DFT results

HSE06 predicts that chalcopyrite LiInSe2 [I-42d] has a calculated E_g (direct) of 2.610 eV and a m_h* (harmonic average over directions) of 0.538 m0. Experiment gives LiInSe2 (Pna21) a band gap of 2.86 eV.
HSE06+D3 predicts that Sc₄S₂TeSeCl₄ [#8] has a calculated E_g (direct) of 1.783 eV.
DD-r²SCANH predicts that C₆H₆F₈O₆ [#15] (at 3 GPa) has a calculated E_g (direct) of 9.525 eV.
HSE06 predicts that scheelite LuNbO4 [I41/a] (+1.6% biaxial strain in the (001) plane) has a calculated E_g (direct) of 5.547 eV, an energy relative to the unstrained structure of 6.372 meV/atom and a mean in-plane normal stress in the tension-positive convention of 5.332 GPa.
HSE06 predicts that Lu₂S₃ [#62] has a calculated E_g (direct) of 1.532 eV.
revTPSS gives Mg₂GeTe₄ [#121] (fixed Mg₂SiTe₄ cell) a calculated E_g (direct) of 1.617 eV.
r2SCAN predicts that C₈H₈I₄ [#14] has a calculated E_g (direct) of 2.702 eV.
PBEsol gives AgC₂N₃ [#62] (under biaxial strain of -3% in the (001) plane) a calculated E_g (direct) of 3.363 eV.
DD-RSH-CAM gives PSeF₃ [#31] (at 8 GPa) a calculated E_g (direct) of 6.673 eV.
HSE06 predicts that Be₆CdHgSe₈ [#216] (fixed Be₆CdHgS₈ cell) has a calculated E_g (direct) of 3.043 eV and a median energy of optical transitions of 7.470 eV.
M06 gives NaAs3O4I2 [Amm2] (at 8 GPa) a calculated E_g (direct) of 2.993 eV.
QSGW predicts that ScNbF₈ [#38] has a calculated E_g (direct) of 9.716 eV.
HSE06 predicts that thortveitite-type Y₂Si₂O₇ has a calculated E_g (direct) of 6.610 eV.
CAM-B3LYP gives C₄H₉N [#14] a calculated E_g (direct) of 8.651 eV.
HSE06 predicts that Sr₂Cu₂CdO₂Se₂ [#139] has a calculated E_g (direct) of 2.058 eV.
QSGW gives CdSc2SnO6 [R3] a calculated E_g (direct) of 5.402 eV.
HSE06 gives Tl₂ZnF₄ [#139] a calculated E_g (direct) of 4.918 eV.
HSE06 gives tetragonal SrHfO3 [I4/mcm] (at 3 GPa) a calculated E_g (direct) of 5.777 eV and a m_h* (harmonic average over directions) of 2.091 m0. Experimentally, SrHfO3 (Pnma) has a band gap of 6.1 eV (film, spectroscopic ellipsometry).
HISS gives LiAgIn₂Se₄ [#82] a calculated E_g (direct) of 2.258 eV, a m_h* (harmonic average over directions) of 0.551 m0, a Voigt–Reuss–Hill shear modulus of 16.12 GPa, a Young's modulus (Voigt–Reuss–Hill average) of 42.91 GPa, an elastic tensor component C11 of 54.30 GPa and an elastic tensor component C12 of 34.03 GPa.
PBEsol predicts that La₂NiZnO₆ [#12] has a calculated E_g (direct) of 0.874 eV.
DD-RSH-CAM predicts that SrCaMg₄O₆ [#12] ((001)-plane biaxial strain: +1.5%, cell clamped out of plane) has a calculated E_g (direct) of 6.349 eV.
optB88-vdW predicts that SiSb4Se7 [P-3m1] (on the lattice of SiBi4Se7) has a calculated E_g (direct) of 0.148 eV.
HSE06 gives RbAlP [#12] (fixed RbInP cell) a calculated E_g (direct) of 1.445 eV.
revTPSS gives ordered Sn₀.₂₅Si₀.₇₅S₂ [#5] a calculated E_g (direct) of 2.646 eV.